First-principles data

PBEsol+D3(BJ) run on lithium lead sulfide Li2PbS3 [Imm2, No. 44] finished: calculated band gap = 0.95 eV
HSE06 run on intermetallic Ca2PdNiZn [Imm2, No. 44], +3% biaxial strain in the (001) plane, other dimensions held finished: calculated band gap = 0.00 eV
HSE06 run on intermetallic Rh2Pt [Immm, No. 71] finished: calculated band gap = 0.00 eV
HISS run on AsPSiSr [I212121, No. 24] finished: calculated band gap = 2.05 eV
r2SCAN run on Cu2GeSSe2 [Cmc21], +2.4% biaxial strain in the (010) plane (remark: doubtful: the gap is so narrow that the bands may be crossed or inverted) finished: calculated band gap = 0.14 eV
HSE06 run on mercury telluride [P3221, No. 154], -2% biaxial strain in the (11-20) plane finished: calculated band gap = 1.12 eV [observed: unstrained HgTe (zincblende, F-43m): band gap = 0.0 eV (298 K, zero-gap, direct)]
BEEF-vdW run on ScAgTe2 [P-3m1] finished: calculated band gap = 0.39 eV
HSE06+D3(BJ) run on NbS2 [R3m], on the lattice of NbSe2 finished: calculated band gap = 0.00 eV [observed: unstrained NbS2 (2H, P63/mmc): band gap = 0 eV (a metal, no gap)]
B3PW91 run on KNaCu2Se2 [P-3m1] finished: calculated band gap = 1.58 eV
HSE06 run on wurtzite AlAs [P63mc], -2.4% uniaxial strain along [0001] finished: calculated band gap = 2.26 eV [observed: unstrained AlAs (zinc blende, F-43m): band gap = 2.2 eV (300 K)]
PBEsol+DMFT run on intermetallic Ta2NiAl3 [R-3m, No. 166] finished: calculated band gap = 0.00 eV
vdW-DF-cx run on C6Cu3FeN6 [P-31m, No. 162] finished: calculated band gap = 0.00 eV
optB88-vdW run on ordered CdS0.5Se0.5 [I41/amd, No. 141], at 2 GPa finished: calculated band gap = 0.00 eV
M08-SO run on AlIn3N2PAs [P1], -2% uniaxial strain along [001] finished: calculated band gap = 2.86 eV
LDA run on HSbSr [R3m, No. 160] finished: calculated band gap = 0.27 eV
r2SCAN+D3(BJ) run on α-mercury sulfide, +1.6% biaxial strain in the (11-20) plane finished: calculated band gap = 1.77 eV [observed: unstrained HgS (P3221): band gap = 2.0 eV]